strontium dicarbide-II in #15 | PET-OMAD-S+D3(BJ) (machine-learned potential) | cell volume per atom 18.1 Å3/atom; vs experiment: volume = 19.25 Å³/atom (diffraction)
GaB3N2P2 in R3m | vdW-DF-C09 (remark: doubtful: it includes the strain energy of another functional's geometry) | ΔHf -0.56 eV atom⁻¹
Pt₂PdNiGe₄ in #6, under uniaxial strain of -4.5% in the [001] direction, other dimensions fixed | PBEsol | D(E) averaged from about 0.2 eV below to about 0.2 eV above EF 0.248 states/eV per atom | elastic strain energy 23.49 meV atom⁻¹ | axial stress under uniaxial loading (tensile positive) -11.18 GPa
NbWN2Cl2 in Cm, +1.2% biaxial strain in the (100) plane | vdW-DF-C09 | cell volume per atom 15.1 Å3/atom
Na3RbF4 in Cmmm | PBE | computed VBM–CBM gap 5.38 eV
lithia in #224 | LDA | lowest optical phonon frequency at Γ (imaginary shown as negative) -123.1 1/cm
LaCuPS in #129 | PBE (remark: doubtful: it includes the strain energy of another functional's geometry) | ΔHf -1.03 eV atom⁻¹
corundum-type rhodium sesquioxide, (101̄0) in-plane biaxial strain of +1.5% | PBEsol | harmonic average of the effective mass of holes over crystal directions 2.300 m₀ | ⟨σ∥⟩ (tension positive) 4.541 GPa
NbZrO₄ in #123 | PBE | cell volume per atom 10.8 Å3/atom
hcp Au in P63/mmc | r²SCAN | cell volume per atom 17.6 Å3/atom; vs experiment: volume = 17.77 Å³/atom (diffraction)
Pd₂Ni₂PtSi₃ in #6 | PET-OMat-S (machine-learned potential) | compression modulus 146 GPa
CsCl-type caesium bromide, (110) in-plane biaxial strain of -1.2% | PET-OMAD-S (machine-learned potential) | cell volume per atom 37.5 Å3/atom
TaRuC2 in P-6 | revPBE | D(E) averaged from about 0.4 eV below to about 0.4 eV above EF 0.474 states/eV per atom
ordered Al₀.₇₅In₀.₂₅N in #139, keeping the Sc₃InN₄ lattice | SCAN | effective mass of electrons 0.15 m₀
tin(IV) sulfide in #227, [110] axis strained uniaxially by +1% | PBEsol | lowest optical phonon frequency at Γ (imaginary shown as negative) 57.26 1/cm
Hf₂ZrSSe₅ in #156, (0001) in-plane biaxial strain of +1.5% | HSE06@PBE | computed VBM–CBM gap 1.19 eV
In₂GaAlS₆ in #187 | MACE-MPA-0 (machine-learned potential) | shear modulus (VRH average) 30.59 GPa | E_VRH 81.64 GPa | elastic constant C11 119.6 GPa | elastic constant C12 80.51 GPa | elastic constant C13 47.06 GPa | elastic constant C33 149.8 GPa
ScGa₂AlO₆ in #146 | SevenNet-l3i5 (machine-learned potential) | elastic constant C44 75.46 GPa | Poisson's ratio νH in the Hill approximation 0.307 | polycrystalline longitudinal sound velocity 7.774 km/s | polycrystalline shear wave velocity 4.103 km/s | Debye temperature (elastic) 631.0 K
ordered CdSe₀.₂Te₀.₈ in #139, under 2 GPa | LDA | computed VBM–CBM gap 0.00 eV; vs experiment: CdSe0.2Te0.8 (alloy, F-43m) at ambient pressure: band gap = 1.43 eV (photoluminescence)
Ir2PtPdSi4 in Pm, +1.6% biaxial strain in the (001) plane | r²SCAN | a 5.554 angstrom | cell parameter along the b axis 3.583 angstrom | c-axis length 5.988 angstrom | density 11.13 g/cc | mean nearest-neighbour (NN) spacing 2.412 angstrom | minimum first-shell distance around Pt 2.442 angstrom
α-beryllium dichloride in #72, (001) in-plane biaxial strain of +1.2% | r2SCAN+D3(BJ) | longest Cl bond length in the first coordination shell 2.026 angstrom | out-of-plane strain ε⊥ for the (001) orientation -0.122 %
HfPI in #156 | r2SCAN+rVV10 | cell volume per atom 27.4 Å3/atom
LuInGa₂O₆ in #8 | MACE-MPA-0 (machine-learned potential) (remark: without LO-TO splitting) | highest phonon wavenumber at q = 0 (without LO–TO splitting) 662 1/cm
Ru2ZrN3 in P-3m1 | MACE-MPA-0 (machine-learned potential) | lowest optical phonon frequency at Γ (imaginary shown as negative) -314.1 1/cm